Computed values

Crystal; Symmetry; System; measured; Method; Remark; Highest Γ-point phonon frequency [1/cm]
V4GeTe8; F-43m; -; -; r2SCAN; "doubtful; without LO-TO splitting"; 244
AlB2GaSb4; Pmm2; -; -; PBEsol; without LO-TO splitting; 513
Ag4Al3; Immm; -1% biaxial strain in the (001) plane; -; PET-MAD-S 1.6 (machine-learned potential); without LO-TO splitting; 275
Cr2O; P-3m1; on the lattice of V2O; -; HISS; without LO-TO splitting; 470
GePb2Sn; P3m1; -2.4% biaxial strain in the (0001) plane; -; PET-OMat-S (machine-learned potential); without LO-TO splitting; 171
RbNaSb2S4; C2; -; -; HSE06; without LO-TO splitting; 347
Cd2MgS2Se; Imm2; at 3 GPa; -; PBEsol+D3(BJ); without LO-TO splitting; 385
N4TiV2Zr; Cmmm; -; -; PET-MAD-S 1.6 (machine-learned potential); "not the ground state; without LO-TO splitting"; 657
MoN3NbZr; P3m1; -; -; MACE-MPA-0 (machine-learned potential); without LO-TO splitting; 492
Br6Ca2Pb; C2/m; -; -; rVV10; without LO-TO splitting; 222
Fe7Co; R-3m; -; -; PBEsol; without LO-TO splitting; 303
CuAu-type CuInSe2; -; -3% biaxial strain in the (001) plane; unstrained CuInSe2 (I-42d): highest zone-centre phonon 212 cm⁻¹ (unpolarised far-infrared reflectivity); r2SCAN; without LO-TO splitting; 221
BiGa5P4; R3m; -; -; SevenNet-0 (machine-learned potential); without LO-TO splitting; 325
AlCaGa2; Cmcm; -; -; PBEsol; without LO-TO splitting; 281
CsCl-type InPd; -; +1.6% uniaxial strain along [110]; -; PBEsol; without LO-TO splitting; 152
BaSi2; P4332; -; BaSi2 (orthorhombic, Pnma): highest zone-centre phonon 486 cm⁻¹ (film, Raman microscopy); PET-OMat-S (machine-learned potential); without LO-TO splitting; 329
AlGaS3; Cc; +1% uniaxial strain along [001]; -; r2SCAN; without LO-TO splitting; 501
Ca2Mg3Pd2; C2/m; +2% biaxial strain in the (001) plane; -; r2SCAN; without LO-TO splitting; 279
GaInLi2Se4; I-4; +3% uniaxial strain along [001], other dimensions held; -; r2SCAN; without LO-TO splitting; 334
zinc-blende GaSb; F-43m; -1% biaxial strain in the (001) plane; unstrained GaSb (zinc blende, F-43m): highest zone-centre phonon 225.6 cm⁻¹ (Raman scattering); PBEsol; without LO-TO splitting; 223
Cd4Zn2Se2Te3S; P1; +2% biaxial strain in the (100) plane, other dimensions held; -; MACE-MPA-0 (machine-learned potential); without LO-TO splitting; 236
S3SeSn2; Ima2; -3% biaxial strain in the (001) plane; -; PBEsol; without LO-TO splitting; 316
KMnSe2; I-4m2; -; -; HSE06; "doubtful: it relaxed to a cell whose proportions differ from the given one's by over 8%; without LO-TO splitting"; 246
Nb2Pt; I4/mcm; +1.6% biaxial strain in the (001) plane; -; HSE06; without LO-TO splitting; 279
AgGaSn; Fmmm; -; -; PET-OMat-S (machine-learned potential); without LO-TO splitting; 169
CGe2Si5; I-42m; -; -; HSE06; without LO-TO splitting; 693
C2GePb2Sn; P3m1; -; -; LDA; without LO-TO splitting; 580
H4Na4S3Te; Cm; -; -; MACE-MPA-0+D3(BJ) (machine-learned potential); without LO-TO splitting; 4107
Ge2Ta; I4/mmm; -; -; r2SCAN; without LO-TO splitting; 223
MoNbPtRu; Ama2; -; -; PBEsol; without LO-TO splitting; 340
CdPb2SnTe4; P4mm; -2.4% biaxial strain in the (110) plane; -; PET-OMAD-S (machine-learned potential); without LO-TO splitting; 132
PbSnSe2; P4/mmm; +1.6% biaxial strain in the (001) plane, other dimensions held; -; BEEF-vdW; without LO-TO splitting; 84